DFT results

barium tungsten oxide (BaW$_{2}$O$_{6}$) (space group #12), 600 K by r2SCAN+U → heat-carrier mean free path (median) 5.3 nm, median group velocity of heat-carrying phonons 2.2 km s⁻¹, median relaxation time of heat-carrying phonons 2.8 ps
D022 Al$_{3}$V by DFT (r2SCAN) → 298 K rms displacement ⟨u_c²⟩^(1/2) of vanadium atoms 0.055 Å, 298 K rms displacement ⟨u_⊥c²⟩^(1/2) of vanadium atoms 0.057 Å, 298 K rms displacement ⟨u_c²⟩^(1/2) of aluminum atoms 0.072 Å, 298 K rms displacement ⟨u_⊥c²⟩^(1/2) of aluminum atoms 0.068 Å
NdAsO$_{4}$ (space group #88), 600 K by DFT (r2SCAN) → 50% thermal conductivity accumulation frequency at 100 nm grain size 84 cm^-1, 90% thermal conductivity accumulation frequency at 100 nm grain size 243 cm^-1
CdCu$_{2}$SiTe$_{2}$Se$_{2}$ (space group #42) by r2SCAN+rVV10 and r2SCAN (remark: signs depend on the cell's orientation) → piezoelectric modulus e$_{15}$ -0.14 C/m2, piezoelectric modulus e$_{24}$ 0.14 C/m2, piezoelectric modulus e$_{31}$ -0.03 C/m2, piezoelectric modulus e$_{32}$ -0.01 C/m2, piezoelectric modulus e$_{33}$ 0.07 C/m2
Ca3GaAs3 (space group Pnma), holes by r2SCAN+SOC (remark: The undoped crystal's own electrons and holes change the coefficient by 10 μV/K or more up to 10¹⁹ per cm³ at 900 K, and the second set's often at heavier doping and lower temperature too. Those values hang on the gap, and on giving electrons and holes the same relaxation time. r2SCAN usually makes a gap too narrow. HSE06 gives these bands a gap of 0.95 eV) → thermoelectric power at room temperature and a carrier density of 1e+18 cm⁻³ 381 uV/K, thermoelectric power at room temperature and a carrier density of 1e+19 cm⁻³ 198 uV/K, thermoelectric power at room temperature and a carrier density of 1e+20 cm⁻³ 85 uV/K, thermoelectric power at room temperature and a carrier density of 1e+21 cm⁻³ 13 uV/K
orthorhombic GaLuO$_{3}$ by DFT (r2SCAN) → phonon free energy at 50 K 63 meV per atom, phonon free energy at 100 K 62 meV per atom, phonon free energy at 200 K 52 meV per atom, phonon free energy at 298 K 36 meV per atom, phonon free energy at 600 K -53 meV per atom, phonon free energy at 1000 K -226 meV per atom
In5GaF8 (space group I-4), holes by HSE06+SOC → (S²σ/τ)_max at room temperature 16 ×10¹⁰ W/(m K² s), (S²σ/τ)_max at T = 600 K 18 ×10¹⁰ W/(m K² s), (S²σ/τ)_max at T = 900 K 18 ×10¹⁰ W/(m K² s)
BaCl2 (space group P-62m) by r2SCAN+rVV10 and r2SCAN → largest thickness-shear coupling k² 11.6 %, highest e$_{31}$,f under substrate clamping 0.61 C/m2, largest energy harvesting figure of merit e$_{31}$,f²/ε 4.5 GPa
HoNi4P2 (space group P42/mnm) by DFT (r2SCAN) → 1D u$_{rms}$(Ho) at 0 K 0.030 Å, 1D u$_{rms}$(Ni) at 0 K 0.041 Å, 1D u$_{rms}$(P) at 0 K 0.044 Å
BaZrSi2O7 (space group P21/c), at 300 K by DFT (r2SCAN) → κ$_{L}$,a 3.2 W m⁻¹ K⁻¹, b-direction phonon thermal conductivity k$_{ph}$ 3.0 W m⁻¹ K⁻¹, lattice thermal conductivity along the c axis 3.4 W m⁻¹ K⁻¹
titanium cobalt phosphide (TiCoP) (space group #62), n-type carriers by HSE06+SOC → thermoelectric power at 900 K and a carrier density of 1e+18 cm⁻³ -18 uV/K, thermoelectric power at 900 K and a carrier density of 1e+19 cm⁻³ -18 uV/K, thermoelectric power at 900 K and a carrier density of 1e+20 cm⁻³ -22 uV/K, thermoelectric power at 900 K and a carrier density of 1e+21 cm⁻³ -48 uV/K
TmPS (space group #62) by DFT (r2SCAN) → phonon free energy at 50 K 40 meV per atom, phonon free energy at 100 K 37 meV per atom, phonon free energy at 200 K 22 meV per atom, phonon free energy at 298 K -3 meV per atom, phonon free energy at 600 K -122 meV per atom, phonon free energy at 1000 K -337 meV per atom
In2SiO5 (space group Pnnm) by DFT (r2SCAN) → position of the strongest Raman peak 236 cm^-1, area fraction of the most intense Raman line in per cent 30, scattering efficiency per unit path length and solid angle of the strongest Raman peak 46 ×10⁻⁹ per cm per sr, total Raman scattering efficiency S 150 ×10⁻⁹ per cm per sr, Tr(ε$_{∞}$)/3 3.15
intermetallic AuSn (space group #62) by DFT (r2SCAN) → ρ(300 K) 15.0 micro-ohm cm [observed: AuSn (P63/mmc): resistivity = 11.1 μΩ cm (298 K)]
lanthanum yttrium scandium oxide (LaY$_{3}$Sc$_{4}$O$_{12}$) (space group #6), n-type carriers by HSE06+SOC → thermoelectric power at 600 K and a carrier density of 1e+18 cm⁻³ -729 uV/K, thermoelectric power at 600 K and a carrier density of 1e+19 cm⁻³ -531 uV/K, thermoelectric power at 600 K and a carrier density of 1e+20 cm⁻³ -334 uV/K, thermoelectric power at 600 K and a carrier density of 1e+21 cm⁻³ -153 uV/K
Ag$_{2}$Sr$_{2}$SbP (space group #187), 300 K by r2SCAN+rVV10 → cubic anharmonicity of the forces at classical thermal amplitudes as a percentage of the harmonic term 21, four-phonon share of heat-carrying phonon scattering in per cent 14, coherences' conductivity κ$_{C}$ as a percentage of total lattice thermal conductivity 5
copper uranium oxide (CuUO$_{4}$) (space group #14), 600 K by DFT (r2SCAN) → κ$_{L}$ along a in a single 100 nm grain 3.8 W m⁻¹ K⁻¹, κ$_{L}$ ∥ b (within one 100 nm grain) 3.0 W m⁻¹ K⁻¹, c-axis lattice thermal conductivity of a single 100 nm grain 2.8 W m⁻¹ K⁻¹
spinel Ga$_{2}$ZnO$_{4}$ (space group #227) by DFT (r2SCAN) → high-frequency dielectric constant ε$_{∞}$ 3.85, lattice contribution to the static dielectric constant 6.70, refractive index n 1.96, linear birefringence 0.000, reflectance in the transparent region below the gap 0.105, electronic contribution to the polarizability 8.39 Å³ per formula unit [observed: electronic permittivity = 3.78 (single crystal, infrared ellipsometry), refractive index = 1.948 (spinel, single crystal, at 600 nm, ellipsometry)]
TlLuSe2 (space group R-3m) by r2SCAN+rVV10 → 298 K rms displacement ⟨u_c²⟩^(1/2) of thallium atoms 0.151 Å, 298 K rms displacement ⟨u_⊥c²⟩^(1/2) of thallium atoms 0.147 Å, 298 K rms displacement ⟨u_c²⟩^(1/2) of lutetium atoms 0.101 Å, 298 K rms displacement ⟨u_⊥c²⟩^(1/2) of lutetium atoms 0.088 Å, 298 K rms displacement ⟨u_c²⟩^(1/2) of selenium atoms 0.097 Å, 298 K rms displacement ⟨u_⊥c²⟩^(1/2) of selenium atoms 0.094 Å
Sb$_{2}$TeSe$_{2}$ (space group #166) by r2SCAN and r2SCAN+rVV10 → max. polar LO freq. 185 cm^-1
yttrium chromium oxide (Y$_{2}$CrO$_{6}$) (space group #121) by DFT (r2SCAN) (remark: signs depend on the cell's orientation) → linear electrooptic coefficient r63 (ionic term) 1.88 pm/V, linear electrooptic coefficient r41 (ionic term) 1.55 pm/V
c-Hf$_{3}$N$_{4}$ by DFT (r2SCAN) → average linear CTE at 100 K 6.0 ppm/°C, average linear CTE at 200 K 8.6 ppm/°C, average linear CTE at room temperature 9.9 ppm/°C, average linear CTE at 400 K 10.6 ppm/°C, average linear CTE at 500 K 11.0 ppm/°C, average linear CTE at 700 K 11.3 ppm/°C
SrCo$_{2}$As$_{2}$O$_{8}$ (space group #2) by r2SCAN+U → atomic volume 12.8 Å³ per atom [observed: volume = 12.70 Å³/atom (diffraction)]
AlZnAg$_{2}$F$_{7}$ weberite by DFT (r2SCAN) → atomic volume 12.6 Å³ per atom